Simulation summary

Task: estimate the r²SCAN+rVV10 result for LiFeScS₃ (lithium iron scandium sulfide) (space group C2/m).
Answer: maximum atomic magnetic moment μ_max 3.48 Bohr magnetons, magnetization 0.00 T and energy of the lowest non-ferromagnetic order relative to the ferromagnetic state -69 meV per magnetic atom

Task: estimate the GGA-PBE result for the Mn-Ir-Pd compound Mn₃IrPd₂ (space group P4/mmm).
Answer: maximum atomic magnetic moment μ_max 3.74 Bohr magnetons, magnetization 0.00 T, unsigned degree of spin polarisation at EF 0.0 % and energy of the lowest non-ferromagnetic order relative to the ferromagnetic state -319 meV per magnetic atom

Q: What does r²SCAN+U give for CuCrF₆ (copper chromium fluoride) (space group P3̄1c)?
A: The maximum atomic magnetic moment μ_max is 2.19 Bohr magnetons, the magnetization is 0.14 T and the energy of the lowest non-ferromagnetic order relative to the ferromagnetic state is -175 meV per magnetic atom.

Q: What does r²SCAN+U give for NaMn₂F₇ (sodium manganese fluoride) (space group C2/c)?
A: The maximum atomic magnetic moment μ_max is 3.33 Bohr magnetons, the magnetization is 0.64 T and the energy of the lowest non-ferromagnetic order relative to the ferromagnetic state is 6.6 meV per magnetic atom.

Q: What does r²SCAN give for V₆Ge₂Si (space group P6̄2m)?
A: The maximum atomic magnetic moment μ_max is 1.38 Bohr magnetons, the magnetization is 0.20 T and the unsigned degree of spin polarisation at EF is 24 %.

Experiment gives MnO (Fm-3m) an ordered moment of 5 μB (for Mn, neutron diffraction).
Q: What does r²SCAN give for manganese(II) oxide (MnO) (space group P2₁/c)?
A: The maximum atomic magnetic moment μ_max is 3.85 Bohr magnetons, the magnetization is 0.00 T and the energy of the lowest non-ferromagnetic order relative to the ferromagnetic state is -246 meV per magnetic atom.

Task: estimate the r²SCAN result for ScMgGe (scandium magnesium germanide) (space group Pnma).
Answer: maximum atomic magnetic moment μ_max 0.21 Bohr magnetons, magnetization 0.09 T, unsigned degree of spin polarisation at EF 11 % and energy of the lowest non-ferromagnetic order relative to the ferromagnetic state 6 meV per magnetic atom

When MnZn3 (α) is measured, the ordered moment is 2.5 μB (for Mn, neutron diffraction).
Task: estimate the r²SCAN result for the Mn-Zn compound MnZn₃ (space group P6₃/mmc).
Answer: maximum atomic magnetic moment μ_max 3.73 Bohr magnetons, magnetization 0.76 T, unsigned degree of spin polarisation at EF 31 % and energy of the lowest non-ferromagnetic order relative to the ferromagnetic state 23 meV per magnetic atom

Experiment gives Rb3Mn2Cl7 (I4/mmm) an ordered moment of 4.3 μB (Sr3Ti2O7 type, for Mn, along c, precipitated from solution, neutron diffraction).
Q: What does r²SCAN+U give for Rb₃Mn₂Cl₇ (rubidium manganese chloride) (space group I4/mmm)?
A: The maximum atomic magnetic moment μ_max is 4.45 Bohr magnetons, the magnetization is 0.00 T and the energy of the lowest non-ferromagnetic order relative to the ferromagnetic state is -32 meV per magnetic atom.

Experimentally, Li2MnO3 (C2/m) has an ordered moment of 2.29 μB (for Mn, roughly, at 10 K, by neutron diffraction, on a single crystal).
Task: estimate the r²SCAN+U+rVV10 result for layered Li₂MnO₃.
Answer: maximum atomic magnetic moment μ_max 2.60 Bohr magnetons, magnetization 0.00 T and energy of the lowest non-ferromagnetic order relative to the ferromagnetic state -1 meV per magnetic atom

Task: estimate the r²SCAN+rVV10 result for Na₂IrO₄ (sodium iridium oxide) (space group P2₁/c) (remark: the magnetic order is undecided).
Answer: maximum atomic magnetic moment μ_max 0.88 Bohr magnetons, magnetization 0.00 T, unsigned degree of spin polarisation at EF 0.0 % and energy of the lowest non-ferromagnetic order relative to the ferromagnetic state -1.2 meV per magnetic atom

Q: What does r²SCAN+U give for Mg₂CoO₃ (magnesium cobalt oxide) (space group Immm)?
A: The maximum atomic magnetic moment μ_max is 2.60 Bohr magnetons, the magnetization is 0.00 T and the energy of the lowest non-ferromagnetic order relative to the ferromagnetic state is -32 meV per magnetic atom.